Calculated properties

AlIn3P4 [#215], under uniaxial strain of -3% in the [111] direction by r²SCAN -> cell parameter a 5.764 Å, mass per unit volume 4.299 g/cc, avg. NN distance r_NN 2.430 Å, min. In–1NN distance 2.519 Å, longest In–neighbour distance in the first coordination sphere 2.544 Å, mean lateral strain ε_lat 0.706 %
GaAl2P3 [Imm2], +1% uniaxial strain along [100] by r²SCAN -> cell parameter a 3.905 Å, unit-cell parameter b 11.59 Å, lattice parameter c 5.438 Å, mass per unit volume 2.922 g/cc, avg. NN distance r_NN 2.367 Å, min. Al–1NN distance 2.366 Å
NaO [P63/mmc], at 1.5 GPa by r²SCAN -> cell parameter a 3.656 Å, lattice parameter c 8.197 Å, mass per unit volume 2.730 g/cc, avg. NN distance r_NN 1.952 Å, min. O–1NN distance 1.547 Å, longest O–neighbour distance in the first coordination sphere 1.547 Å [lab value: NaO (hexagonal, P-62m) at ambient pressure: density 2.6 g/cm³]
Ni2RhSc [#123] by r²SCAN -> cell parameter a 3.722 Å, lattice parameter c 3.845 Å, mass per unit volume 8.270 g/cc, avg. NN distance r_NN 2.632 Å, mean nearest-neighbour (NN) distance of scandium for a coordination number of 12 2.661 Å
MgPb4Se5 [#12] by HSE06 -> cell parameter a 14.21 Å, unit-cell parameter b 4.265 Å, lattice parameter c 10.52 Å, mass per unit volume 7.486 g/cc, avg. NN distance r_NN 2.904 Å, β angle of the conventional unit cell 119.7 °
Sr2GaTaO6 (strontium gallium tantalate) [#12] by PBEsol -> cell parameter a 9.624 Å, unit-cell parameter b 5.558 Å, lattice parameter c 5.585 Å, mass per unit volume 7.122 g/cc, avg. NN distance r_NN 2.090 Å, β angle of the conventional unit cell 125.4 °
Ag3Bi6Ni2Pt [#148], (0001) in-plane biaxial strain of +1% by r²SCAN -> cell parameter a 7.617 Å, lattice parameter c 16.82 Å, mass per unit volume 11.14 g/cc, avg. NN distance r_NN 2.768 Å, min. Pt–1NN distance 2.829 Å, longest Pt–neighbour distance in the first coordination sphere 2.860 Å
In3Pd2 [#164] by r²SCAN (remark: doubtful: the k-mesh, or the interpolation on it, may be too coarse) -> cell parameter a 4.548 Å, lattice parameter c 5.574 Å [lab value: a = 4.535, c = 5.512 Å (D5_13)]
PtSSnTe3 [#156], under uniaxial strain of +1% in the [11-20] direction by r2SCAN+D3(BJ) -> cell parameter a 3.997 Å, lattice parameter c 11.29 Å, mass per unit volume 7.689 g/cc, avg. NN distance r_NN 2.725 Å, min. S–1NN distance 2.702 Å, longest S–neighbour distance in the first coordination sphere 2.708 Å
orthorhombic tricopper germanide, (001) in-plane biaxial strain of +0.75% by r²SCAN -> cell parameter a 4.209 Å, unit-cell parameter b 5.281 Å, lattice parameter c 4.482 Å, mass per unit volume 8.776 g/cc, avg. NN distance r_NN 2.567 Å, min. Ge–1NN distance 2.557 Å [lab value: Cu3Ge (Pmmn): a = 4.2 Å (on the paper's own axes)]
HfSe2SnTe2 [#164], under uniaxial strain of -1.2% in the [0001] direction by r2SCAN+D3(BJ) -> cell parameter a 3.895 Å, lattice parameter c 12.82 Å, mass per unit volume 7.002 g/cc, avg. NN distance r_NN 2.800 Å, min. Hf–1NN distance 2.867 Å, longest Hf–neighbour distance in the first coordination sphere 2.867 Å
B5N2P2As [I-4m2], -2% uniaxial strain along [001] by HSE06 -> cell parameter a 3.003 Å, lattice parameter c 20.84 Å, mass per unit volume 3.871 g/cc, avg. NN distance r_NN 1.788 Å, min. As–1NN distance 1.964 Å, longest As–neighbour distance in the first coordination sphere 1.964 Å